First-principles data

- cubic SrZrO3 (Pm-3m, #221): r2SCAN+rVV10 (remark: doubtful: it includes the strain energy of another functional's geometry) energy per atom referenced to the Pnma structure 51.34 meV/atom
- matlockite-type SrFCl (P4/nmm, #129), under biaxial strain of -1.2% in the (001) plane: PET-MAD-S 1.6 (machine-learned potential) strain energy per atom 1.328 meV/atom, mean in-plane normal stress in the tension-positive convention -0.905 GPa
- Cu2Te (Fm-3m), at 6 GPa: PET-OMat-S (machine-learned potential) (remark: without LO-TO splitting) highest-frequency Γ mode without LO–TO splitting 143 cm^-1
- Ag2CuSn (P21/m), +2% biaxial strain in the (001) plane: r²SCAN density of states N(E) averaged over approximately E_F ± 0.2 eV 0.245 states/eV per atom, mean in-plane normal stress in the tension-positive convention 1.264 GPa
- Pb2SnTiO6 (P4mm, #99): DFT-LDA formation enthalpy -2.22 eV atom⁻¹
- SnGeSe2 (R-3m), +0.75% uniaxial strain along [1-100]: DFT-LDA strain energy per atom 0.321 meV/atom, uniaxial normal stress (compression negative) 0.572 GPa
- Zn2STe (R3m): GGA-PBEsol atomic volume 23.5 Å³ per atom
- zinc-blende GaAs: r²SCAN atomic volume 22.8 Å³ per atom; vs experiment: volume = 22.59 Å³/atom (diffraction)
- MgCuAl4O8 (F-43m, #216), +1% axial strain in the [001] direction: GGA-PBEsol (remark: doubtful) density of states N(E) averaged over approximately E_F ± 0.4 eV 0.238 states/eV per atom, spin polarization ratio near the Fermi energy -76.93 %
- LaTi2S4I (P4/mmm, #123): GGA-PBE (remark: without LO-TO splitting) highest-frequency Γ mode without LO–TO splitting 324 cm^-1
- matlockite-type YOCl, under biaxial strain of -1.5% in the (001) plane: mBJ hole effective mass (harmonic mean over directions) 1.270 m_0
- YSc2In2N5 (Imm2): r2SCAN+D3(BJ)+SOC calculated band gap 1.42 eV
- ordered Sn0.25Ge0.5Si0.25O2 (Cmm2, #35), under biaxial strain of -2% in the (001) plane: rigid-ion Morse (force field) atomic volume 9.5 Å³ per atom
- ScBi2FeO6 (R3, #146): rSCAN calculated band gap 1.83 eV
- LiO (P42/mmc, #131): r2SCAN+rVV10 density of states N(E) averaged over approximately E_F ± 0.2 eV 0.363 states/eV per atom, Fermi velocity averaged over the Fermi surface 4.189 10⁵ m/s
- ordered GeS0.5Se0.5, 2D sheet: HSE (remark: doubtful: the step to a band edge, which was taken from another method's bands, may not hold here) calculated band gap 1.39 eV
- zinc-blende InSb (F-43m, #216): r²SCAN empirically estimated Vickers hardness 3.384 GPa, polycrystalline longitudinal sound velocity 3.626 km/s, shear sound speed (polycrystalline) 2.005 km/s, θ_D^el 202.9 K; vs experiment: microindentation hardness = 225 kgf/mm², longitudinal speed of sound = 3.59 km/s (293 K), transverse speed of sound = 1.91 km/s (293 K), Debye temperature = 203 K
- La2ZnVO6 (P4/mmm, #123): GGA-PBEsol formation enthalpy -2.77 eV atom⁻¹
- CrTiNbN3 (P3m1, #156), under biaxial strain of -2% in the (0001) plane: GGA-PBE atomic volume 9.5 Å³ per atom
- AgCuAs2Te2 (Pmn21): PET-OMat-S (machine-learned potential) formation enthalpy -0.02 eV atom⁻¹
- BaSrCl4 (P4/mmm): GGA-PBEsol elastic stiffness coefficient c33 64.45 GPa, elastic stiffness coefficient c44 9.73 GPa, ν_H 0.332, polycrystalline longitudinal sound velocity 3.964 km/s, shear sound speed (polycrystalline) 1.989 km/s, θ_D^el 214.2 K
- Ca4PdO6 (R-3c, #167), under biaxial strain of -2.4% in the (0001) plane: LAK hole effective mass (harmonic mean over directions) 2.032 m_0, strain energy per atom 10.15 meV/atom, mean in-plane normal stress in the tension-positive convention -5.664 GPa
- NaCuH2S2 (Pccm, #49), under biaxial strain of +0.5% in the (010) plane: r²SCAN (remark: doubtful) hole effective mass (harmonic mean over directions) 1.666 m_0
- CeHf (R-3m, #166): GGA-PBE density of states N(E) averaged over approximately E_F ± 0.2 eV 2.344 states/eV per atom, Fermi velocity averaged over the Fermi surface 2.734 10⁵ m/s
- Fe2Co2PtNi3 (P4mm, #99), ε = -3% along [001], all other strain components zero: GGA-PBE net magnetization 1.39 Bohr magnetons per atom
- Bi2Pd (I4/mmm, #139), under biaxial strain of -1.2% in the (001) plane: PBE+D3(BJ) calculated band gap 0.00 eV; vs experiment: unstrained Bi2Pd (I4/mmm): band gap = 0 eV (a metal, no gap)
- Sc2O3 (P-3m1, #164), +3.6% axial strain in the [11-20] direction: PET-MAD-S 1.6 (machine-learned potential) atomic volume 11.1 Å³ per atom; vs experiment: unstrained Sc2O3 (Ia-3): volume = 11.96 Å³/atom (diffraction)
- Y2ZrO5 (Cmcm, #63): GGA-PBE calculated density 4.569 g cm⁻³, avg. NN distance r_NN 2.137 angstrom, lattice parameter a 4.127 angstrom, lattice constant b 11.24 angstrom, lattice constant c 10.94 angstrom, mean distance d_avg of the 2 nearest atoms from the Zr site 2.036 angstrom
- alpha-Mg, +0.75% axial strain in the [11-20] direction: EAM (force field) (remark: without LO-TO splitting) highest-frequency Γ mode without LO–TO splitting 321 cm^-1; vs experiment: unstrained Mg (hcp, P63/mmc): highest zone-centre phonon = 7.23 THz (290 K, Γ3+ mode, from force-constant fit to measured phonon data)
- ordered W0.375Mo0.625N (P-3m1, #164), under biaxial strain of -1% in the (0001) plane: r²SCAN lattice parameter a 2.822 angstrom, lattice constant c 23.09 angstrom, calculated density 11.93 g cm⁻³, avg. NN distance r_NN 2.151 angstrom, minimum first-shell coordination distance d_min of W 2.120 angstrom, distance from W to its farthest first-shell neighbor 2.211 angstrom
- Ca6Sb3Br2Cl (P31m): PET-OMAD-S (machine-learned potential) wavenumber of the lowest-lying optical phonon at the Brillouin zone centre (negative if imaginary) 52.73 cm^-1
- HfMoO5 (Pm, #6): GGA-PBEsol lattice parameter a 3.912 angstrom, lattice constant b 3.763 angstrom, lattice constant c 6.456 angstrom, calculated density 6.263 g cm⁻³, avg. NN distance r_NN 1.878 angstrom, ∠(a, c) of the conventional cell 98.52 deg